{"compound": "Cs3US4", "space_group": "Cmmm, No. 65", "method": "r²SCAN+rVV10", "maximum spin moment within an atomic sphere [Bohr magnetons]": 1.18}
{"compound": "CaLa2Y", "space_group": "R3m", "method": "r²SCAN", "maximum spin moment within an atomic sphere [Bohr magnetons]": 0.25}
{"compound": "Ti3CrRu4", "space_group": "P4/mmm, No. 123", "method": "r²SCAN", "maximum spin moment within an atomic sphere [Bohr magnetons]": 2.56}
{"compound": "LaFeGeSi", "space_group": "P2_1/m, No. 11", "method": "r²SCAN", "maximum spin moment within an atomic sphere [Bohr magnetons]": 2.02}
{"compound": "K2LiUTe4", "space_group": "P2/m, No. 10", "method": "r²SCAN+rVV10", "maximum spin moment within an atomic sphere [Bohr magnetons]": 1.71}
{"compound": "cubic LaCrO3", "measured": "LaCrO3 (Pnma): ordered moment = 2.45 μB (for Cr, 4.2 K)", "method": "r²SCAN+U", "maximum spin moment within an atomic sphere [Bohr magnetons]": 2.31}
{"compound": "HfMo3Mn8", "space_group": "P3m1, No. 156", "method": "r²SCAN", "maximum spin moment within an atomic sphere [Bohr magnetons]": 3.01}
{"compound": "Bi2MnTe4", "space_group": "R-3m, No. 166", "measured": "ordered moment = 4.04 μB (for Mn, 10 K, neutron powder diffraction)", "method": "r²SCAN+rVV10", "maximum spin moment within an atomic sphere [Bohr magnetons]": 4.47}
{"compound": "Rb2Mn(SO4)F3", "space_group": "P2_1/c, No. 14", "method": "r²SCAN+U", "maximum spin moment within an atomic sphere [Bohr magnetons]": 3.27, "average spin splitting in the highest 1 eV of occupied states [eV]": 0.001, "average spin splitting in the lowest 1 eV of unoccupied states [eV]": 0.002, "energy of the lowest competing magnetic order relative to the lowest altermagnetic order [meV per magnetic atom]": 0.0}
{"compound": "NiFeF4", "space_group": "Pnc2, No. 30", "method": "r²SCAN+U", "maximum spin moment within an atomic sphere [Bohr magnetons]": 3.46, "average spin splitting in the highest 1 eV of occupied states [eV]": 0.015, "average spin splitting in the lowest 1 eV of unoccupied states [eV]": 0.017, "energy of the lowest competing magnetic order relative to the lowest altermagnetic order [meV per magnetic atom]": 3.9}
{"compound": "Mn3RhIr12", "space_group": "P4/mmm, No. 123", "method": "r²SCAN", "maximum spin moment within an atomic sphere [Bohr magnetons]": 3.45}
{"compound": "Y2NiTiO6", "space_group": "R3, No. 146", "method": "r²SCAN+U", "maximum spin moment within an atomic sphere [Bohr magnetons]": 1.69}
{"compound": "SrFeHf2N4", "space_group": "Cmcm", "method": "r²SCAN", "maximum spin moment within an atomic sphere [Bohr magnetons]": 2.73}
{"compound": "CaCu2O3", "space_group": "Pmmn", "measured": "ordered moment = 0.2 μB (orthorhombic pseudo-ladder, single crystal, for Cu, neutron diffraction)", "method": "r²SCAN", "maximum spin moment within an atomic sphere [Bohr magnetons]": 0.51}
{"compound": "Nb2FeGe2", "space_group": "C2/m", "method": "r²SCAN", "maximum spin moment within an atomic sphere [Bohr magnetons]": 1.95}
{"compound": "Cs2ReBr2Cl4", "space_group": "I4/mmm", "method": "r²SCAN+rVV10", "maximum spin moment within an atomic sphere [Bohr magnetons]": 1.83}
{"compound": "LiUSiO5", "space_group": "C2/c, No. 15", "method": "r²SCAN+U", "maximum spin moment within an atomic sphere [Bohr magnetons]": 0.90, "average spin splitting in the highest 1 eV of occupied states [eV]": 0.003, "average spin splitting in the lowest 1 eV of unoccupied states [eV]": 0.020, "energy of the lowest competing magnetic order relative to the lowest altermagnetic order [meV per magnetic atom]": 0.0}
{"compound": "K3Ac2PuO6", "space_group": "C2/m, No. 12", "method": "r²SCAN+U", "maximum spin moment within an atomic sphere [Bohr magnetons]": 4.44}
{"compound": "ScV4Ru5", "space_group": "P4/mmm, No. 123", "method": "r²SCAN", "maximum spin moment within an atomic sphere [Bohr magnetons]": 0.74}
{"compound": "BiVS2", "space_group": "P-1, No. 2", "method": "r²SCAN", "maximum spin moment within an atomic sphere [Bohr magnetons]": 1.62}
{"compound": "La3Co4Sn4", "space_group": "C2/m, No. 12", "method": "r²SCAN", "maximum spin moment within an atomic sphere [Bohr magnetons]": 1.74}
{"compound": "Zr4Co2In4Ga", "space_group": "P2/m, No. 10", "method": "r²SCAN", "maximum spin moment within an atomic sphere [Bohr magnetons]": 1.07}
{"compound": "K2AcNpTe4", "space_group": "P2/m, No. 10", "method": "r²SCAN+rVV10", "maximum spin moment within an atomic sphere [Bohr magnetons]": 3.87}
{"compound": "PdPuCl6", "space_group": "C2/m", "method": "r²SCAN+rVV10", "maximum spin moment within an atomic sphere [Bohr magnetons]": 3.96}
{"compound": "Li7USe6", "space_group": "R3, No. 146", "method": "r²SCAN", "maximum spin moment within an atomic sphere [Bohr magnetons]": 1.32}
{"compound": "MnAl2Te4", "space_group": "Fd-3m", "method": "r²SCAN+rVV10", "maximum spin moment within an atomic sphere [Bohr magnetons]": 4.30}
{"compound": "CeCr4Al8", "space_group": "I4/mmm, No. 139", "method": "r²SCAN", "maximum spin moment within an atomic sphere [Bohr magnetons]": 2.95}
{"compound": "ScCoGa", "space_group": "P-62m", "method": "r²SCAN", "maximum spin moment within an atomic sphere [Bohr magnetons]": 1.15}
{"compound": "V2CrAl", "space_group": "P4/mmm", "method": "r²SCAN", "maximum spin moment within an atomic sphere [Bohr magnetons]": 1.54}
{"compound": "LiYbS2", "space_group": "R-3m, No. 166", "method": "r²SCAN", "maximum spin moment within an atomic sphere [Bohr magnetons]": 0.76}
{"compound": "C8H9F8N4NiP", "space_group": "C2/c", "method": "r²SCAN+rVV10", "maximum spin moment within an atomic sphere [Bohr magnetons]": 1.66, "energy of the lowest competing magnetic order relative to the lowest altermagnetic order [meV per magnetic atom]": -3.0}
{"compound": "MnRhPt3", "space_group": "Cmcm", "method": "r²SCAN", "maximum spin moment within an atomic sphere [Bohr magnetons]": 3.97}